Task: estimate the DFT-PBEsol result for A-site-ordered BaNdMn2O6.
Answer: volume 11 Å³/atom

As measured, unstrained P (Cmce) has a volume of 19.03 Å³/atom (293 K, diffraction).
Q: What does DFT (LDA) give for elemental phosphorus in R-3m (under uniaxial strain of +2.4% in the [0001] direction)?
A: The volume is 22 Å³/atom.